Task: estimate the GGA-PBE result for the S_Pb^{×} defect (site 2 of 6) in Pb6SSe3Te2 in No. 6 (supercell size: 24 atoms, reference: pure elements) (remark: doubtful: it includes the strain energy of another functional's geometry).
Answer: energy of formation 2.35 eV

Q: What does LDA give for a (110)-oriented surface of zinc-blende CuBr (thickness t = 10.1 Å)?
A: The ionisation energy is 5.38 eV.

Task: estimate the PET-MAD-S 1.6 (machine-learned potential) result for BaCaZrHfO6 in No. 216 (remark: doubtful: the cell and its end members may not have kept one structure).
Answer: mixing energy relative to Ba2ZrHfO6 and Ca2ZrHfO6 in the Fm-3m structure 7.938 meV per atom

Q: What does GGA-PBE give for the Si_Nb^{×} defect in Ti2NbTaSi4 in No. 47 (supercell size: 32 atoms, reference: pure elements)?
A: The energy of formation is 1.33 eV.

Task: estimate the SCAN result for the Bi_Ge defect in GeSi4C in No. 156 (substituted fraction x = 1/4).
Answer: density of states N(E) averaged over approximately E_F ± 0.4 eV 0.158 states/eV per atom

Q: What does PET-OMat-S (machine-learned potential) give for an atomically thin sheet of Ga6Te5S (remark: doubtful: the cell and its end members may not have kept one structure)?
A: The mixing energy relative to isostructural GaS and GaTe sheets is 12.78 meV per atom.

Task: estimate the GGA-PBE result for YMn6Sn2Ge4 in No. 187.
Answer: ΔH_f -0.20 eV/atom

Q: What does PBE+D3(BJ) give for NbWS2Se2 in No. 8?
A: The ΔH_f is -0.89 eV/atom.

Q: What does GGA-PBE give for Hf substituting for Ta in TaNbP2 in P-6m2 (1 in 9)?
A: The density of states N(E) averaged over approximately E_F ± 0.4 eV is 0.300 states/eV per atom.

Task: estimate the GGA-PBEsol result for TiVRuC in P-3m1.
Answer: stiffness matrix element C33 452.3 GPa and stiffness matrix element C44 31.55 GPa

Q: What does GGA-PBEsol give for a (11-20)-oriented surface of SnSiGe2 in No. 160 (d_slab = 6.2 Å, hydrogen termination)?
A: The conduction band minimum below the vacuum level is 3.42 eV.

Task: estimate the PBE+D3(BJ) result for TaWMoS6 in No. 8.
Answer: average layer-to-layer distance 5.903 Å

Q: What does MACE-MPA-0 (machine-learned potential) give for HfGeO4 in Cmmm?
A: The volume per atom is 11.2 Å³ per atom.
Measurements on HfGeO4 (I41/a) find a volume of 10.34 Å³/atom (diffraction).

Task: estimate the GGA-PBE result for a (0001)-oriented surface of D019 Ti3Sn in No. 194 (thickness t = 7.0 Å).
Answer: electron work function 4.21 eV

Q: What does revPBE give for the (11-20) surface of Si2CGe in R3m (5.0 Å film)?
A: The electron work function is 4.65 eV.

Q: What does HSE give for the Cl_Te defect (site 2 of 4) in InGa3Te4 in No. 156 (25% Cl doping) (remark: doubtful)?
A: The total spin moment m_s of the cell is 0.250 μB and the maximum local spin moment is 0.065 μB.

Q: What does PET-MAD-S 1.6 (machine-learned potential) give for a (001)-oriented surface of rock-salt PbSe (thickness t = 18.5 Å)?
A: The surface formation energy is 0.20 J/m^2.

Task: estimate the MACE-MPA-0 (machine-learned potential) result for Sr2TiRuO6 in I4/m (remark: doubtful: the cell and its end members may not have kept one structure).
Answer: mixing energy relative to SrRuO3 and SrTiO3 in the I4/mcm structure -11.45 meV per atom

Task: estimate the GGA-PBE result for In substituting for Si in B20 NiSi in P213 (25% In).
Answer: a 4.683 Å, ⟨d⟩ from the doped site to its 7 NNs 2.612 Å and relative change in mean atomic volume 11.00 %

Q: What does HSE03 give for the As_Se defect in CdHgSSe in No. 160 (substituted fraction x = 1/7)?
A: The total spin moment m_s of the cell is 1.002 μB and the maximum local spin moment is 0.178 μB.

Task: estimate the PBE+D3(BJ) result for a (001) film of KI (about 10 Å thick, with Na for the outermost K).
Answer: ionisation energy 6.14 eV

Task: estimate the PET-MAD-S 1.6 (machine-learned potential) result for Zr5C2N3 in No. 12.
Answer: min. optical phonon freq. at Γ (imag. as negative) 168.3 cm⁻¹

Task: estimate the rSCAN result for Na2Zn3Te4 in No. 215.
Answer: effective mass of electrons 0.13 m0

Q: What does PET-MAD-S 1.6 (machine-learned potential) give for Hf3ZrSi4C8 in No. 8?
A: The compression modulus is 175 GPa.

Task: estimate the GGA-PBE result for HfTaSe4 in No. 164.
Answer: density of states N(E) averaged over approximately E_F ± 0.4 eV 0.345 states/eV per atom

Q: What does GGA-PBE give for the Al_Si defect in Ge3Si3N8 in No. 174 (substituted fraction x = 1/6) (remark: doubtful: the moment doesn't fit the electron count, so bands are partly filled on this k-mesh)?
A: The total spin moment m_s of the cell is 0.770 μB and the maximum local spin moment is 0.063 μB.

Q: What does r²SCAN give for D022 VAl3?
A: The volume per atom is 14.4 Å³ per atom.

Q: What does PBE+D2 give for a (111)-oriented surface of K in No. 229 (thickness t = 7.6 Å) (remark: doubtful: it includes the strain energy of another functional's geometry)?
A: The surface formation energy is 0.15 J/m^2.
When K (Im-3m) is measured, the mean surface energy is 0.12 J/m².

Q: What does GGA-PBEsol give for the Ti_Zr^{×} defect (site 2 of 2) in HfZr2TiSi4 in No. 6 (32-atom simulation cell)?
A: The density of states N(E) averaged over approximately E_F ± 0.4 eV is 0.345 states/eV per atom.

Q: What does GGA-PBE give for a (110)-oriented surface of IrNi2Au in No. 47 (thickness t = 6.5 Å)?
A: The density of states N(E) averaged over approximately E_F ± 0.2 eV is 1.509 states/eV per atom, the spin polarization P close to the Fermi level is -32.56 % and the maximum local spin moment is 0.825 μB.

Task: estimate the GGA-PBE result for WReS2TeSe in No. 6 (remark: doubtful: it includes the strain energy of another functional's geometry).
Answer: ΔH_f -0.32 eV/atom

Task: estimate the LAK result for the (001) surface of orthorhombic BaCl2 in Pnma (9.4 Å film) (remark: doubtful: it includes the strain energy of another functional's geometry).
Answer: surface formation energy 0.37 J/m^2